Simulation summary

Within r²SCAN, polar orthorhombic (Pca21) ZrO2 with Si on 3.12% of the cation sites (stress-free, one quasi-random Zr31SiO64 cell, uniform polarization reversal with oxygen crossing the cation planes, through Pbcm) (remark: the same calculation in r2SCAN+rVV10 missed its lab check; real films switch at far lower fields) is found to have an intrinsic coercive field from the maximum slope of the switching path, forward of 17.3 MV/cm and a backward intrinsic coercive field (maximum-slope estimate from the switching path) of 17.3 MV/cm.

The removal of one surface atom as GeF4(g) on initially bare Si0.5Ge0.5(100), with buckled dimers (p(2×2)), after adsorbing 6.5 F per nm² (1.23 nm² surface cell) was studied in r²SCAN+rVV10 (remark: not checked against measurements; a rebuilt layer, which a real surface needn't reach; an upper bound; one random arrangement of the alloy), where its energy required for removal at the least strongly held site found, any ligands being taken from the surface equals 6.16 eV.

Si-O bond breaking by H2O, with assistance from H3PO4, in the water-solvated Si(OSiH3)2(OCH3)-OSiH3 cluster model of SiO2 (3 additional explicit water molecules, 1 M etchant, associative mechanism) was studied in ωB97M-V/SMD//B3LYP-D4 (remark: this method missed its lab check), where its Gibbs free energy barrier at 25 °C (largest rise from the reactants or any preceding minimum) equals 104.3 kJ mol⁻¹, its base-10 logarithm of the per-bond Eyring rate in s⁻¹ at 25 °C and an etchant concentration of 1 mol L⁻¹ equals -5.5 and its log10 of the dilute-limit bimolecular TST rate constant per bond in M⁻¹ s⁻¹ at 25 °C equals -5.5.

Within detailed balance with unit sticking on r²SCAN+rVV10//rev-vdW-DF2, cyclo[CH2CH2CH2CHCH] adsorbed on Al-terminated γ-TiAl(110) (remark: the same calculation in rev-vdW-DF2 missed its lab check on binding energies; the slab's lower magnetic state isn't used) is found to have a log10(kd/s⁻¹) for desorption at 200 °C of 10.6, a log10(kd/s⁻¹) for desorption at 300 °C of 11.5 and a log10(kd/s⁻¹) for desorption at 400 °C of 12.1.

Within r²SCAN, a Pt2Si(101) slab [I4/mmm] (16.4 Å slab, relaxed in the 1×1 cell, cut between atomic planes 1.64 Å apart, with Pt outermost on both sides) is found to have a vacuum work function of 5.01 eV. Measurements on Pt2Si (I4/mmm) find a work function of 5.17 eV (photoemission in ultrahigh vacuum).

Within r²SCAN, a Ga atom (neighbours O at 1.75, 1.78 and 1.82 Å; nearest metal Ga at 3.01 Å; 2.43 Å from the defect) at an O vacancy (charge +2; the missing O was bonded to 2 Ga and 2 Zn; nearest metals Ga at 2.2 Å, Ga at 2.4 Å, Zn at 2.5 Å, Zn at 2.7 Å and Ga at 3.0 Å) in Ga-Zn-O in the amorphous phase (Ga:Zn at. ratio 5:1) (remark: such values missed their lab check; a learned potential made the glass; includes a lasting rearrangement of the glass) is found to have a ⁷¹Ga quadrupolar coupling constant C_Q of 59.1 MHz and a quadrupole asymmetry parameter η of 0.49.

Within HSE06-D3(BJ)//r²SCAN+rVV10 with a ωB97M-V cluster correction, the etch step (*O)3SiF + HF(g) → (*O)2SiF2 + *OH (HF breaking the Si-O back bond) on amorphous SiO2 with 1.4 × 10¹⁴ free OH groups/cm² (cleavage of the 1.65 Å bond of the Si initially coordinated by F at 1.58 Å and O at 1.63, 1.63 and 1.65 Å, cell area 1.45 nm²) (remark: not checked against measurements; one patch of a glass that a learned potential made; one site of one small amorphous model; other bonds change too; the surface is metastable, as it has a lower form) is found to have an E_rxn (product minus isolated reactants) of -2.07 eV.

the gas-phase reaction FeCpCl(CO)2 → FeCp(CO)2 + Cl was studied in a collision-limit estimate on r²SCAN-D4//PBE0-D3(BJ) (remark: not checked against measurements), where its upper limit of log10 k∞ (k∞ in s⁻¹) at 200 °C equals -14.9, its upper limit of log10 k∞ (k∞ in s⁻¹) at 300 °C equals -9.3 and its upper limit of log10 k∞ (k∞ in s⁻¹) at 400 °C equals -5.4.

adsorbed SiH3 on Si-terminated Mo3Si(110) was studied in RPBE//rev-vdW-DF2 (remark: the same calculation in rev-vdW-DF2 missed its lab check), where its ΔE_form (ref. SiH4(g) and H2(g)) equals -0.67 eV.

the transformation of surface-bound Cp into surface-bound CHCHCHCHCH on Ru(10-11) was studied in optB88-vdW//rev-vdW-DF2 (remark: the same calculation in rev-vdW-DF2 missed its lab check), where its transition-state energy relative to the adsorbed reactant equals 0.60 eV.

a freestanding (101)-oriented tetragonal HfO2 (P42/nmc) thin film with a thickness of 2 cation layers (top and bottom surfaces each with 4 H2O added per 45 Å², Miller indices of the 3.6 × 3.6 × 5.2 Å cell) was studied in one-shot HSE06 on r²SCAN+rVV10 orbitals and geometries (remark: this method missed its lab check; it may have no barrier to the lower form; sensitive to the arrangement of H; only metastable; the k-mesh can miss a band edge), where its average bulk-referenced IP of the two surfaces equals 6.59 eV.

a shorted capacitor of tetragonal (P4mm) PbTiO3 (001) between Al(001) electrodes (17 cation planes thick, ending in PbO, fcc Al strained to fit the film, abrupt single-domain model) was studied in PBEsol on r²SCAN+rVV10 geometries (remark: the same calculation in HSE06 missed its lab check; sensitive to the k-mesh; a band edge is near the Fermi level in r2SCAN+rVV10, so carriers may spill into the film), where its Schottky barrier for electrons ΦBn (P away from the contact) equals 0.40 eV, its n-type SBH (polarization into the interface) equals 0.04 eV, its hole Schottky barrier height with polarization pointing away from the interface equals 1.29 eV and its p-type Schottky barrier with polarisation pointing towards the interface equals 1.65 eV.

Within r²SCAN, an O atom (bonded to 1 Ga and 2 Zn; 2.76 Å from the defect) at an O vacancy (charge +2; the missing O was bonded to 1 In and 3 Zn; nearest metals In at 2.2 Å, Zn at 2.3 Å, Zn at 2.4 Å, Zn at 2.5 Å and Ga at 3.6 Å) in reduced-density amorphous InGaZnO4 (ρ = 5.24 g cm⁻³) (remark: not checked against measurements; a learned potential made the glass; includes a lasting rearrangement of the glass; without the cell's charged background, about 0.2 eV higher per unit of positive charge; with the core hole its sign may differ) is found to have an initial-state oxygen 1s core-electron binding energy minus its mean value in the film without defects of 0.39 eV and an initial-state chemical shift of the O 1s XPS binding energy from the same atom's defect-free value of 0.55 eV.

WF3 adsorbed on Si-terminated tetragonal WSi2(112) was studied in optB88-vdW//rev-vdW-DF2 (remark: the same calculation in rev-vdW-DF2 missed its lab check; some starts fell apart, so it may be short-lived), where its Ead (negative = bound) equals -3.92 eV and its energy of formation from W(s), HF(g) and H2(g) equals -1.93 eV.

Within HSE06 on r²SCAN+rVV10 geometries, wurtzite AlN doped with 33.3% In on the cation sites ((0001)-oriented film at +2% epitaxial strain, biaxial, one Al32In16N48 special quasirandom structure, uniform switching through the hexagonal layered (h-BN-type) phase) is found to have a calculated energy band gap (at the transition state) of 2.82 eV.

WCl5 adsorbed on amorphous Si3N4 with 4.3 NH2 and 4.3 NH per nm² (coverage 0.86 per nm², intact) was studied in r²SCAN+rVV10 (remark: one small patch, and a learned potential made the glass; the surface is metastable, as it has a lower form; a bond of the surface opens), where its energy cost of deforming the surface to its adsorbed geometry equals 2.54 eV, its adsorbate strain energy (distortion/interaction analysis) equals 1.32 eV, its adsorbate-surface interaction energy E_int at the adsorbed geometry equals -6.14 eV, its change in nonlocal dispersion energy on adsorption equals -0.61 eV, its zero-point vibrational energy difference upon adsorption equals 0.02 eV and its highest harmonic wavenumber of the adsorbate equals 373 cm-1.

the gas-phase dissociative electron attachment e⁻ + AlCl2(NHtBu) → AlCl(NHtBu)⁻ + Cl was studied in ωB97M-V//ωB97X-D3(BJ) (remark: not checked against measurements), where its thermochemical threshold at 0 K equals 3.35 eV.

single Na atom on suspended single-layer 1H-MoSe2 with one V_Se in the top face was studied in HSE06+rVV10 on r²SCAN+rVV10 geometries (remark: not checked against measurements), where its ΔE‡ for downward passage through the sheet, relative to the landing site on the upper face equals 5.55 eV and its energy barrier for penetration through the sheet from below, measured from the landing site equals 5.06 eV.

Within ωB97M-V//ωB97X-D3(BJ), gaseous FeBr2⁺ (cation of: iron dibromide) is found to have a spin multiplicity of the ground state of 6.

a 5-atom platinum cluster supported on the bare (10-10) surface of wurtzite ZnO (non-reacted adsorption configuration) was studied in rev-vdW-DF2 (remark: the same calculation in r2SCAN+rVV10 missed its lab check; the flat form isn't level), where its energy of the heaped or upright form less the flat-lying form equals -0.08 eV.

The IDB* inversion domain boundary on (10-10) in InN [P63mc] (normal strain of +3% across the plane (positive = tensile), σ⊥ held at the resulting value and its work included) was studied in HSE06 on r²SCAN geometries (remark: not checked against measurements), where its planar fault energy equals 157 mJ/m².

Within PBEsol, CoSi2 [Fm-3m] (fluorite-type structure, under a constant hydrostatic pressure of 8 GPa, in shear on (001) along [110], other stresses relaxed, stress and strain counted from the hydrostatic state) is found to have a τ_true(γ = 1.4%) of 1.44 GPa, a τ_true(γ = 3.5%) of 3.56 GPa, a τ_true(γ = 7%) of 6.83 GPa and a τ_true(γ = 10.5%) of 9.46 GPa.

Within r²SCAN, costibite CoSbS (crystal structure from r²SCAN, cell edges a, b, c in order of increasing length) (remark: its Fermi surface is small, so slight doping could change this greatly; it has a gap, or nearly one, in some functional, so may be no metal) is found to have a ρλ along the a axis at constant λ of 426 ×10⁻¹⁶ Ω m², a ρ₀λ product along b (constant mean free path approximation) of 671 ×10⁻¹⁶ Ω m², a ρλ along the c axis at constant λ of 562 ×10⁻¹⁶ Ω m² and a constant-mean-free-path ρλ (harmonic mean over the three principal axes) of 534 ×10⁻¹⁶ Ω m².

Within r²SCAN+rVV10//rev-vdW-DF2, the reaction cyclo[CCCHCHCHCH]* → cyclo[CCCCHCHCH]* + H* on Ir(211) (remark: the same calculation in rev-vdW-DF2 missed its lab check) is found to have a transition-state energy relative to the adsorbed reactant of 1.15 eV.

the gas-phase encounter complex of Si(OCH3)3(CH2CH2CH3) and Si(O)(OSiH3)3 leading to Si(OCH3)3(CH2CH2CH2) and Si(OH)(OSiH3)3 (doublet; second reactant: a molecular model of a non-bridging oxygen, which is an Si-O radical; surface modeled: silica) was studied in r²SCAN-D4//ωB97X-D3(BJ) (remark: not checked against measurements), where its enthalpy relative to the separated reactants at 298 K equals -43.5 kJ mol⁻¹.

Within scalar-relativistic r²SCAN, a two-atom system of uncharged Na and Ca in free space (state: lowest found, energy reference: free atoms) (remark: not checked against measurements) is found to have an interaction energy at a separation of 0.4 Å of 1037.4 eV, an interaction energy at a separation of 0.45 Å of 762.1 eV, an interaction energy at a separation of 0.5 Å of 558.0 eV, an interaction energy at a separation of 0.6 Å of 315.0 eV, an interaction energy at a separation of 0.7 Å of 192.3 eV and an interaction energy at a separation of 0.8 Å of 126.2 eV.

Within HSE06 ΔSCF on r²SCAN geometries, an O atom (neighbours Ga at 1.88 Å (which has 3 O), In at 2.12 Å (6 O), In at 2.17 Å (6 O); 3.1 Å from the defect) at an O vacancy (charge 0; the missing O was bonded to 1 In and 2 Ga; nearest metals Ga at 1.5 Å, Ga at 1.6 Å, In at 2.3 Å, In at 3.5 Å and Ga at 3.6 Å) in In-Ga-O in the amorphous phase (In:Ga at. ratio 1:1) (remark: not checked against measurements; a learned potential made the glass; includes a lasting rearrangement of the glass) is found to have an O 1s core-level binding energy shift relative to the O average in the defect-free film of -0.48 eV.

Zr on C's site in C [Fd-3m] was studied in r²SCAN with HSE06 band edges, where its highest stable charge state equals 1 e and its lower limit of the stable charge states equals -1 e.

a two-atom system of uncharged Ar and K in free space (state: lowest found, energy reference: free atoms) was studied in scalar-relativistic LDA (remark: not checked against measurements), where its interaction energy at a separation of 0.15 Å equals 11811.3 eV, its interaction energy at a separation of 0.2 Å equals 6783.9 eV, its interaction energy at a separation of 0.25 Å equals 4342.1 eV, its interaction energy at a separation of 0.3 Å equals 2958.2 eV, its interaction energy at a separation of 0.35 Å equals 2034.8 eV and its interaction energy at a separation of 0.4 Å equals 1446.6 eV.

the reaction cyclo[C(O)CCHCHCCHCHCH2]* → CCHCHCCHCHCH2CO* on Rh(211) was studied in rev-vdW-DF2 (remark: not checked against measurements), where its ΔEr (each adsorbed species calculated separately) equals -1.07 eV.

the aqueous cleavage of the Si-N bond of SiH2(NH2)-NHSiH3 (a cluster model of hydrogen-rich nitride or polysilazane) by water (helped by H3PO4) (3 further explicit waters, etchant at 1 mol/L, associative path) was studied in ωB97M-V/SMD//B3LYP-D4 (remark: this method missed its lab check; no saddle was found, so a constrained structure stands in for it), where its electronic energy of the sixth transition state relative to the separated reactants (Si-N breaks) equals -72.2 kJ/mol.

the Σ9 (111)/(-1-15)[1-10] asymmetric tilt grain boundary in CsCl-type RuAl was studied in r²SCAN, where its nearest-neighbour Al–Al spacing (minimum) equals 2.54 angstrom, its d_min(Al-Ru) equals 2.29 angstrom and its nearest-neighbour Ru–Ru spacing (minimum) equals 2.58 angstrom.